Calculations on CdO (P6$_3$/mmc) with r²SCAN (remark: doubtful: the gap is so narrow that the bands may be crossed or inverted) yield a calculated smallest direct gap of 0.417 eV. In the lab, CdO (Fm-3m) shows a smallest direct gap of 2.3 eV (approximate).
With GLLB-SC, we obtain for YVO4 (I41/amd) (at 3 GPa) a calculated smallest direct gap of 4.923 eV. In the lab, YVO4 (zircon, I41/amd) at ambient pressure shows a band gap of 3.8 eV (single crystal, optical absorption and reflectance).
Calculations on BaRuFeO6 (P312) with HSE (remark: doubtful) yield a calculated smallest direct gap of 1.390 eV and a largest spin moment on one atom of 2.705 μB.
Calculations on LiCa$_2$SbO (P4/mmm) with r²SCAN50 yield a calculated smallest direct gap of 3.073 eV.
Calculations on TlAsF$_6$ (R$\bar{3}$) (ε$_{biax}$ = +3% in the (11$\bar{2}$0) plane) with r²SCANh yield a calculated smallest direct gap of 6.451 eV.
Calculations on Al$_2$AsBi (I$\bar{4}$2d) with HSE yield a calculated smallest direct gap of 1.348 eV.
Calculations on CuAu-ordered CuInS$_2$ with HSEsol yield a calculated smallest direct gap of 1.181 eV and a hole mass (harmonic mean over directions) of 0.351 m_e. In the lab, CuInS2 (I-42d) shows a band gap of 1.5 eV (optical absorption and thermoreflectance). In the lab, CuInS2 (roquesite, I-42d) shows a hole mass of 1.3 m_e (Hall effect).
Calculations on GeS2 (I-42d) (-2.4% uniaxial strain along [110]) with r²SCAN yield a calculated smallest direct gap of 3.134 eV.
With r²SCAN, we obtain for Rb3TeO3F3 (R3) (on the lattice of Cs3TeO3F3) a calculated smallest direct gap of 3.170 eV.
With PBEsol+SOC, we obtain for NaP$_3$ (I4/mcm) a calculated smallest direct gap of 0.687 eV.
Calculations on rock-salt InN (Fm$\bar{3}$m) (+1% [111] uniaxial strain) with HSE yield a calculated smallest direct gap of 1.831 eV, an energy relative to the unstrained cell of 1.306 meV/atom and a uniaxial stress, positive in tension of 3.362 GPa. In experiments on unstrained InN (P63mc), the band gap is 0.7 eV (approximate).
With HSE, we obtain for GaB3Sb2As2 (Cm) (+2% uniaxial strain along [010]) a calculated smallest direct gap of 0.743 eV.
With LDA, we obtain for CuInGa$_4$S$_8$ (P$\bar{4}$2m) a calculated smallest direct gap of 0.867 eV.
With r²SCAN, we obtain for wurtzite MgTe (P63mc) (at 1 GPa) a calculated smallest direct gap of 3.284 eV. When MgTe (β, wurtzite, P63mc) at ambient pressure is measured, the band gap is 3.49 eV (direct).
Calculations on ordered Sc$_{0.5}$In$_{0.5}$N (R3m) (ε$_{biax}$ = -1% in the (0001) plane) with DD-RSH-CAM yield a calculated smallest direct gap of 2.436 eV.
Calculations on Al6P3AsSb2 (P3m1) (+0.5% uniaxial strain along [0001]) with revTPSS yield a calculated smallest direct gap of 0.317 eV.
With HSE, we obtain for LiH (R3m) (ε$_{biax}$ = -4.5% in the (0001) plane) a calculated smallest direct gap of 4.291 eV, an energy relative to the unstrained cell of 12.62 meV/atom and a mean in-plane stress, positive in tension of -6.119 GPa.
With HSE, we obtain for KHg2AlS4 (I222) (at 1.5 GPa) a calculated smallest direct gap of 2.850 eV.
Calculations on ordered Rb$_{0.8}$Na$_{0.2}$H (R$\bar{3}$m) with evGW@r²SCAN yield a calculated smallest direct gap of 6.303 eV.
Calculations on TlAuI2 (C2/m) with WC yield a calculated smallest direct gap of 2.068 eV.
With r²SCAN-L, we obtain for Cs$_4$InF$_5$ (I4) a calculated smallest direct gap of 4.111 eV.
With HSE, we obtain for RbZnAs (P4/nmm) (on the lattice of KZnAs) a calculated smallest direct gap of 0.666 eV.
With TPSSh, we obtain for Ca$_6$SnO$_8$ (Fm$\bar{3}$m) a calculated smallest direct gap of 4.463 eV.
With HSE, we obtain for YIn$_3$GaN$_5$ (R3m) a calculated smallest direct gap of 1.207 eV.